DFT results

Within DFT (r2SCAN), Ca2AuAg (space group #225) is found to have a cell volume per atom of 24.0 A^3/atom.

Within PET-OMAD-S (machine-learned potential), NiCu3 (space group #47) is found to have a cell volume per atom of 11.0 A^3/atom.

Within SevenNet-0 (machine-learned potential), MgIn2SeS2Te (space group #1) is found to have a cell volume per atom of 29.3 A^3/atom.

Within PET-OMAD-S (machine-learned potential), MgZr2Au3 (space group #123) is found to have a cell volume per atom of 18.3 A^3/atom.

Within DFT (r2SCAN), Si5GeP8 (space group R-3m) is found to have a cell volume per atom of 17.4 A^3/atom.

Ta2WIr (space group #225) was studied in mBEEF, where its cell volume per atom equals 15.8 A^3/atom.

Measurements on MoAl5 (P6322) find a volume of 15.43 Å³/atom (diffraction). Within TPSS, MoAl5 (space group #182) is found to have a cell volume per atom of 15.2 A^3/atom.

Within AM05, TaZr3CN3 (space group Pmm2) is found to have a cell volume per atom of 11.6 A^3/atom.

ZrPtIn (space group #194) was studied in DFT (PBEsol), where its cell volume per atom equals 19.0 A^3/atom.

Within DFT (PBEsol), SnGe5C2 (space group #160) is found to have a cell volume per atom of 18.6 A^3/atom.

In experiments on RbI (Fm-3m), the volume is 49.47 Å³/atom (diffraction). RbI (space group #194) was studied in HSEsol, where its cell volume per atom equals 48.7 A^3/atom.

Within DFT (PBEsol), In2BNP2 (space group Cm) is found to have a cell volume per atom of 16.8 A^3/atom.

Within hybrid DFT (HSE06), BaSrTa4O12 (space group #10) is found to have a cell volume per atom of 13.6 A^3/atom.

Within r²SCAN+SOC, PbSi4C (space group Imm2) (-3.6% uniaxial strain along [010]) is found to have a cell volume per atom of 18.8 A^3/atom.

Al4GaP4As (space group #44) was studied in PET-MAD-S 1.6 (machine-learned potential), where its cell volume per atom equals 20.9 A^3/atom.

AgAuCuSbSe4 (space group #16) was studied in PET-MAD-S 1.6 (machine-learned potential), where its cell volume per atom equals 23.5 A^3/atom.

ScZr4NbSi4 (space group P4/m) was studied in MS1, where its cell volume per atom equals 18.3 A^3/atom.

Within DFT (PBEsol), Sc3As2S (space group Immm) (at 20 GPa) is found to have a cell volume per atom of 16.2 A^3/atom.

Within HISS, LiC2O2 (space group #12) (-1% biaxial strain in the (010) plane) is found to have a cell volume per atom of 10.9 A^3/atom.

Within PET-OMat-S (machine-learned potential), W3RhAl4 (space group #65) is found to have a cell volume per atom of 15.1 A^3/atom.

Mg2Zn2Se3Te (space group #8) was studied in DFT (PBEsol), where its cell volume per atom equals 25.7 A^3/atom.

Within PET-MAD-S 1.6+D3(BJ) (machine-learned potential), BaSr2Ca3As6 (space group #155) is found to have a cell volume per atom of 29.1 A^3/atom.

Within DFT (r2SCAN), RbAgTl2BrCl3 (space group #6) is found to have a cell volume per atom of 32.9 A^3/atom.

Within r²SCAN0, Ga4Al2AsSb5 (space group P3m1) is found to have a cell volume per atom of 27.5 A^3/atom.

Measurements on BaSnS2 (P21/c) find a volume of 28.57 Å³/atom (diffraction). Within DFT (r2SCAN), BaSnS2 (space group #6) is found to have a cell volume per atom of 28.5 A^3/atom.

Within DFT (r2SCAN), InAl2NP2 (space group #44) (+1.5% biaxial strain in the (001) plane) is found to have a cell volume per atom of 18.5 A^3/atom.

LiAgSO4 (space group #82) was studied in PBEsol+D3, where its cell volume per atom equals 13.7 A^3/atom.

Within DFT (PBEsol), Hf2ZrRh (space group #123) is found to have a cell volume per atom of 19.2 A^3/atom.

In experiments on MoS2 (R3m), the volume is 17.61 Å³/atom (diffraction). MoS2 (space group #166) was studied in r²SCAN+rVV10, where its cell volume per atom equals 17.9 A^3/atom.

Mg2Cd2HgTe5 (space group #44) was studied in DFT (PBEsol), where its cell volume per atom equals 33.9 A^3/atom.

Within HSE12, Zn2CdS2Se (space group #156) is found to have a cell volume per atom of 18.4 A^3/atom.

BaMg4Pb2Si (space group #123) was studied in DFT (LDA), where its cell volume per atom equals 26.0 A^3/atom.